BEEF-vdW predicts that TaLuS$_4$ (space group #10) has a theoretical direct gap E$_g$,dir of 0.374 eV.

RS-DDH predicts that C16H6Cl2N4 (space group P21/c) has a theoretical direct gap E$_g$,dir of 3.081 eV.

GW (G0W0 from r2SCAN) predicts that Tl6WO12 (space group R-3) has a theoretical direct gap E$_g$,dir of 1.057 eV.

HSEsol gives In$_2$TeSe (space group #187) a theoretical direct gap E$_g$,dir of 0.591 eV.

B3PW91 predicts that Ca$_4$H$_6$BrCl (space group #12) (+1.5% uniaxial strain along [010]) has a theoretical direct gap E$_g$,dir of 3.186 eV.

DD-RSH-CAM predicts that C4O2Se4 (space group P21/c) (+1.5% biaxial strain in the (010) plane) has a theoretical direct gap E$_g$,dir of 4.787 eV.

HSE06+D3 gives C8H8ClNO6 (space group P-1) (at 4 GPa) a theoretical direct gap E$_g$,dir of 3.850 eV.

evGW@r2SCAN gives Sr$_3$BaO$_4$ (space group #221) a theoretical direct gap E$_g$,dir of 4.777 eV.

In the lab, AlGaO3 (alloy, R-3c) shows a band gap of 6.45 eV (film, XPS energy-loss onset). SCAN0 gives AlGaO$_3$ (space group #10) a theoretical direct gap E$_g$,dir of 5.198 eV.

HSE06+D3(BJ) gives C$_5$N$_4$ (space group #161) a theoretical direct gap E$_g$,dir of 7.561 eV.

optB88-vdW gives MgCa$_3$C$_6$ (space group #6) a theoretical direct gap E$_g$,dir of 1.792 eV.

HSE06+D3(BJ) predicts that C2I4O2Pt2 (space group C2/c) has a theoretical direct gap E$_g$,dir of 2.641 eV and a directionally averaged hole effective mass (harmonic mean) of 1.744 mₑ.

r2SCAN+D3(BJ) gives CO2-III (space group Cmce) (at 4 GPa) a theoretical direct gap E$_g$,dir of 7.917 eV.

B3PW91 gives C$_6$F$_8$O$_4$ (space group #2) (+1.5% uniaxial strain along [100]) a theoretical direct gap E$_g$,dir of 4.920 eV.

HSE06 hybrid DFT gives Cd5Mg2Te7 (space group R3m) (-1.6% uniaxial strain along [0001]) a theoretical direct gap E$_g$,dir of 1.847 eV.

DFT (PBEsol) predicts that LaAgRb$_2$Cl$_6$ (space group #225) (+1.5% biaxial strain in the (110) plane) has a theoretical direct gap E$_g$,dir of 3.557 eV.

HSE06 hybrid DFT gives ZnHgSeTe (space group #115) a theoretical direct gap E$_g$,dir of 0.722 eV.

HSE06 hybrid DFT gives SnMgPb$_2$Te$_4$ (space group #160) (on the lattice of Pb2CdSnTe4) a theoretical direct gap E$_g$,dir of 0.875 eV.

HSE06+D3(BJ) gives ZnCaAsI (space group #166) a theoretical direct gap E$_g$,dir of 1.545 eV and a directionally averaged hole effective mass (harmonic mean) of 0.315 mₑ.

HSE06+D3 predicts that BiSb$_3$S$_2$Se$_2$Te$_2$ (space group #6) (-2.4% uniaxial strain along [100]) has a theoretical direct gap E$_g$,dir of 0.686 eV, an energy difference ΔE with respect to the unstrained lattice of 3.327 meV/atom and a uniaxial stress (tension positive) of -1.530 GPa.

HSE06 hybrid DFT gives Sc4SSe5 (space group C2/m) (remark: doubtful) a theoretical direct gap E$_g$,dir of 0.615 eV.

DFT (PBEsol) gives Ba$_2$Ca$_2$Zn$_2$AsPBi$_2$ (space group #8) (remark: doubtful: the gap is so narrow that the bands may be crossed or inverted) a theoretical direct gap E$_g$,dir of 0.188 eV.

HSE06 hybrid DFT gives CaPO3 (space group R-3) a theoretical direct gap E$_g$,dir of 3.687 eV, a directionally averaged hole effective mass (harmonic mean) of 0.890 mₑ and a 50th-percentile optical transition energy of 8.892 eV.

GW (G0W0 from HSE06) predicts that Zn$_2$Be$_4$Se$_5$Te (space group #156) (+1% biaxial strain in the (0001) plane, other dimensions held) has a theoretical direct gap E$_g$,dir of 3.436 eV.